HSE06+BSE gives GaAl2N3 (I-4m2) (at a pressure of 3 GPa) a n at 589 nm including e–h interaction of 2.319. In the lab, GaAl2N3 (alloy, P63mc) shows a refractive index of 2.176 (film, in the basal plane, prism coupling at 632.8 nm). HSE06+BSE gives AgPbBr3 (Pm) a n at 589 nm including e–h interaction of 2.381. HSE06+BSE predicts that Mg2CdO3 (P-3m1) has a n at 589 nm including e–h interaction of 2.066. G0W0+BSE gives RbScSe2 (P-3m1) (keeping the KScSe2 lattice) a n at 589 nm including e–h interaction of 2.514.